Simulation summary

When AlCu2Ti (Fm-3m) is measured, a = 6.024 Å. We ran RPBE on Heusler AlCu2Ti and found that its cell parameter a is 6.0898 Å.
When cubic zinc-blende AlN with 33.3% of the cations substituted by Zn and 16.7% by Ta (stress-free, one quasi-random Al24Zn16Ta8N48 cell) is calculated with DFT (LDA) (remark: not checked against measurements), the a-axis lattice constant is 4.475 Å.
In experiments on MoPt (Pmma), a = 4.475, b = 2.729, c = 4.914 Å (on the paper's own axes). When orthorhombic MoPt intermetallic (space group Pmma) is calculated with RPBE, the cell parameter a is 4.5207 Å, the lattice parameter b is 2.7635 Å and the cell parameter along the c axis is 4.9937 Å.
We ran DFT-r2SCAN on sphalerite-type GaN with B occupying 2.08% of the cation sublattice (stress-free, one quasi-random Ga47BN48 cell) (remark: not checked against measurements) and found that its a-axis lattice constant is 4.480 Å.